* AlRuLa₂O₆ [P4/mmm], P = 12 GPa: DFT (PBEsol) lattice parameter a 3.789 angstrom, c 7.573 angstrom, ρ_calc 7.665 g/cm3, average distance from each atom to its closest neighbor 2.025 angstrom, d_min(Al–first shell) 1.818 angstrom, longest Al bond length in the first coordination shell 1.895 angstrom
* MoSSe [P6̄m2], (0001) in-plane biaxial strain of +2.4%: DFT-LDA (remark: doubtful: the gap is so narrow that the bands may be inverted) hole eff. mass (directional harmonic avg.) 0.668 m₀
* rutile-type tellurium dioxide: DFT (PBEsol) (remark: without LO-TO splitting) highest-frequency Γ mode without LO–TO splitting 527 1/cm [measured: TeO2 (P41212): highest zone-centre phonon 786 cm⁻¹ (at 85 K, by Raman scattering, on a single crystal)]
* Li3Cd [Fm-3m]: DFT (PBE) computed VBM–CBM gap 0.00 eV
* zinc(II) oxide: DFT (PBEsol) VRH shear modulus G 40.06 GPa, Young's modulus (Voigt–Reuss–Hill average) 110.1 GPa, elastic constant C11 201.8 GPa, elastic constant C12 124.2 GPa, elastic constant C13 109.7 GPa [measured: shear modulus 45 GPa (hexagonal, polycrystal, 293 K), Young's modulus 122 GPa (hexagonal, 293 K, polycrystal average from single-crystal data), C11 209.7 GPa (zincite, single crystal, 298 K), C12 121.1 GPa (zincite, single crystal, 298 K), C13 105.1 GPa (single crystal, 300 K)]
* Ti₃HfSi₄ [Pm], (001) in-plane biaxial strain of +1.2%: DFT (PBE) lattice parameter a 5.139 angstrom, unit-cell edge length b 3.724 angstrom, c 6.577 angstrom, ρ_calc 5.731 g/cm3, average distance from each atom to its closest neighbor 2.529 angstrom, d_min(Si–first shell) 2.432 angstrom
* cesium hexachlorogermanate [Fm3̄m], -2.25% biaxial strain in (001), no Poisson relaxation: PBE0@PBE computed Eg^dir 4.137 eV
* PbGe [I4̄m2]: DFT-LDA density of electronic states g(E) within roughly 0.2 eV on either side of the Fermi level 0.549 states/eV per atom, mean carrier speed at the Fermi energy 11.25 10⁵ m/s
* Cd₂SSe [P4̄m2]: SevenNet-0 (machine-learned potential) bulk elastic modulus 47 GPa
* zinc telluride [P6₂22]: BLYP+D3(BJ) me* 0.07 m₀ [measured: ZnTe (F-43m): electron mass 0.13 m_e]
* Ni₂Pd₂SiGe₃ [Pm], uniaxial strain ε = +3% along [100]: MACE-MPA-0 (machine-learned potential) cell volume per atom 14.7 Å^3/atom
* SiGe [R3m]: DFT (PBEsol) ρ_calc 3.929 g/cm3, average distance from each atom to its closest neighbor 2.385 angstrom, lattice parameter a 3.921 angstrom, c 47.96 angstrom, avg. NN distance at the Ge site (4 neighbors) 2.411 angstrom
* MoWTe₄ [P2₁/m]: DFT (PBEsol) density of electronic states g(E) within roughly 0.4 eV on either side of the Fermi level 0.337 states/eV per atom
* In2GaAlSb4 [Pmm2]: DFT-LDA computed VBM–CBM gap 0.00 eV
* Ni₄GeSi₃ [Pm], (001) in-plane biaxial strain of -1%: MACE-MPA-0 (machine-learned potential) E(ε) − E(0) 1.875 meV atom⁻¹, mean biaxial stress (tension positive) -2.447 GPa
* CuInO [Pma2]: rVV10 lattice parameter a 6.593 angstrom, unit-cell edge length b 3.839 angstrom, c 8.705 angstrom, ρ_calc 5.860 g/cm3, average distance from each atom to its closest neighbor 1.994 angstrom